Cu2MgSiSSe3 [P1] (P1 order with 50% unlike pairs) was studied in PBEsol, where its ΔHf equals -0.56 eV per atom.

SnAg2Se2Te [Cmc2_1] (at 1.5 GPa) was studied in HSE06, where its longest Ag–neighbour distance in the first coordination sphere equals 2.799 Å and its volumetric strain equals -3.297 %.

CsCl-type InLa was studied in HSEsol+SOC, where its bulk modulus B0 equals 56 GPa.

beta-CuCNS [P6_3mc] was studied in LAK, where its cell volume per atom equals 17.7 A^3/atom. As measured, CuCNS (Pbca) has a volume of 16.53 Å³/atom (diffraction).

Within r2SCAN, Mn4MgSe2Te3 [I-4m2] (spins alternating (110) planes) is found to have a largest local spin magnetic moment μ_spin of 4.351 μ_B and a total energy relative to the ferromagnetically initialized calculation of -102.8 meV per Mn atom.

Within r2SCAN, TlHg2LiTe4 [I-42m] is found to have a Debye temperature from elastic constants of 135.8 K.

Ga3PAsSb [P3m1] (-1% uniaxial strain along [0001]) was studied in PBEsol, where its ΔE vs. the undeformed cell equals 0.991 meV per atom and its σ (uniaxial, tension positive) equals -1.238 GPa.

TaPbNO2 [P4mm] was studied in PBEsol, where its ΔHf equals -1.62 eV per atom.